Computed values

With revPBE+D3, we obtain for lanthanum copper oxytelluride (space group P4/nmm) an average volume per atom of 19 A^3/atom. Calculations on YGa (space group Cmcm) with revPBE yield an E_form of -0.7 eV per atom. As measured, it has a formation enthalpy of -140 kJ/mol (powder, high-temperature direct synthesis calorimetry). Calculations on In4Se3 (space group Pnnm) with r2SCAN+D3 yield an average volume per atom of 28 A^3/atom. Calculations on delta-tungsten carbide with optB86b-vdW yield a lattice parameter a of 2.912 Å and a c lattice constant of 2.842 Å. As measured, it has a = 2.902, c = 2.831 Å (diffraction). With DFT (PBEsol), we obtain for NiWO4 (space group P2/c) an average volume per atom of 10 A^3/atom. Experimentally, NiWO4 (P2/c) has a volume of 10.65 Å³/atom (diffraction). Calculations on zinc-blende ZnTe with revPBE+D3 yield a lattice parameter a of 6.054 Å. Experiment gives it a = 6.101 Å (powder, X-ray diffraction). With DFT (LDA), we obtain for bixbyite lutetium oxide an E_form of -3.9 eV per atom. Experimentally, it has a formation enthalpy of -1878.2 kJ/mol (cubic, 298 K). Calculations on zircon-type LuPO4 (space group I41/amd) with LAK yield an average volume per atom of 12 A^3/atom. In the lab, it shows a volume of 11.44 Å³/atom (298 K, diffraction).